Simulation summary

crystal; space group; case; theory; calculated Eg [eV]; measured
FeNa2S4Si; I-4; -; HSE; 3.32; -
LiSbO2; C2/c; -; DD-r2SCANH with spin-orbit coupling; 3.80; -
potassium silver niobium selenide (KAg2NbSe4); Ama2; -; r2SCAN+rVV10; 1.59; -
La2O2Te; P-3m1; -; GGA-PBE; 1.23; -
Cs2ThO3; P63/mcm; -; HSE; 3.72; -
BiFO; P4/mmm; -; GGA-PBE; 1.49; BiFO (matlockite (PbFCl) type, P4/nmm): band gap 3.6 eV
calcium ferrite-type Al2MgO4; Pnma; -; r²SCAN; 6.24; -
HgIn2Se4; I-4; -; r²SCAN; 1.05; band gap 1.58 eV (experimental column of Table 2)
magnesium indium aluminum telluride (MgInAlTe4); I-4; -; HSEsol; 2.25; -
BF4IMg; C2/c; -; HSE; 5.14; -
H2Cl2O5; P1; -; PBE+D3; 3.32; -
bismuth antimonide (BiSb); Pnma; -; HSE; 0.00; -
rubidium hafnium fluoride (Rb2HfF6); P-3m1; -; r²SCAN; 8.18; -
nickel beryllium silicide (Ni2Be2Si); P3m1; -; GGA-PBEsol; 0.00; -
A15 IrMo3; -; -; GGA-PBE; 0.00; band gap 0 eV (a metal, no gap)
strontium iron oxide (Sr5Fe6O18); Immm; -; r²SCAN; 0.00; -
thallium yttrium telluride (TlYTe2); P63/mmc; -; HSE; 1.18; -
Cs3O4Sb; I-42m; -; r2SCAN+rVV10; 3.26; -
ClGeN; Pca21; -; DD-RSH-CAM with spin-orbit coupling; 6.60; -
Li2S4SiSr; I-42m; -; HSEsol; 3.63; band gap 3.94 eV (powder, 295 K, diffuse reflectance)
mercury aluminum chloride (Hg3AlCl4); P-1; -; r2SCAN+D4; 0.88; -
CaO2; Pnma; start: HSE06; GW (G0W0@HSE06); 6.42; -
BaHgOSe; P63mc; -; r2SCAN+rVV10; 0.92; -
F3FeNa4O2; P21/m; -; r2SCAN+U; 1.79; -
cobalt vanadium oxide (CoV2O6); P21/c; -; r²SCAN; 0.75; -
lithium nickel iron fluoride (LiNiFeF5); C2/c; -; r2SCAN+U; 3.02; -
rock-salt CsF; Fm-3m; -; PBE0; 7.91; band gap 9.9 eV
lithium copper fluoride (Li4CuF7); F-43m; -; r²SCAN; 2.07; -
kesterite Ag2GeS4Zn; I-4; -; r2SCANh; 2.16; Ag2GeS4Zn (phase not stated): band gap 2.5 eV (powder)
SrMg2As2; P-3m1; -; HSEsol; 1.86; -
cesium copper chromium fluoride (CsCuCrF6); Imma; -; r2SCAN+U; 1.04; -
Ag2V2F15; P2/m; -; r2SCAN+U; 0.00; -